Calculations on 4H hexagonal Ag (+1.5% shear strain between [1-100] and [11-20]) with r2SCAN meta-GGA yield a nearest-neighbor distance averaged over all atoms of 2.872 Å, a minimum distance from Ag to its nearest neighbors of 2.872 Å and a longest center-to-vertex distance in the Ag coordination polyhedron of 2.920 Å.

With HSE06 hybrid DFT, we obtain for Al2In2Sc3N7 (#160) an average volume per atom of 11 A^3/atom.

With PET-OMat-S (machine-learned potential), we obtain for Al2Ru2Ce2C (#12) a formation energy of -0.4 eV/atom.

With GAM, we obtain for BiAu2AgBa4 (#160) (R3m order with 50% unlike pairs) a D(E) averaged from about 0.4 eV below to about 0.4 eV above EF of 0.647 states/eV per atom.

Calculations on HfBa2Se4 (#11) (+2.25% shear strain between [100] and [010]) with r2SCAN meta-GGA yield an elastic strain energy of 0.151 meV per atom and a shearing stress (τ) of 0.064 GPa.

With HSE06 hybrid DFT, we obtain for SnCdK2I6 (#146) a computed E_gap of 1.9 eV.

With r2SCAN meta-GGA, we obtain for InAlGa6SrBa (#44) (+1% biaxial strain in the (010) plane) (remark: doubtful) a D(E) averaged from about 0.4 eV below to about 0.4 eV above EF of 0.285 states/eV per atom and an elastic strain energy of 1.209 meV per atom.

Calculations on CrSrO4 (#62) with LAK (remark: doubtful) yield a reciprocal of the direction-averaged inverse hole effective mass of 2.375 m_e.

Calculations on MnAu14Sn (P4/mmm) with HSE06 hybrid DFT yield a computed E_gap of 0.0 eV.

With r²SCAN+SOC, we obtain for InNbHf2 (#63) an average volume per atom of 21 A^3/atom.

Calculations on RuGe (#191) with HSE06 hybrid DFT yield an average volume per atom of 16 A^3/atom.

Calculations on Fe4Co3PdB4 (Amm2) with r2SCAN meta-GGA yield an average volume per atom of 9 A^3/atom.

Calculations on ZnRu3Mn2 (#164) with PBEsol+DMFT yield a largest screened d-shell local moment in the paramagnetic phase of 3.011 μB and a highest instantaneous on-site magnetic moment of the d electrons of 3.321 μB.

With DFT (PBEsol), we obtain for beta-MoGe2 (I4/mmm) (+1.6% uniaxial strain along [110]) an average volume per atom of 15 A^3/atom. Experiment gives unstrained MoGe2 (Pnma) a volume of 15.65 Å³/atom (diffraction).

Calculations on In2B3N4As (Imm2) with rev-vdW-DF2 yield an average volume per atom of 12 A^3/atom.

Calculations on Li8Ge (#139) with DFT-LDA yield a formation energy of -0.2 eV/atom.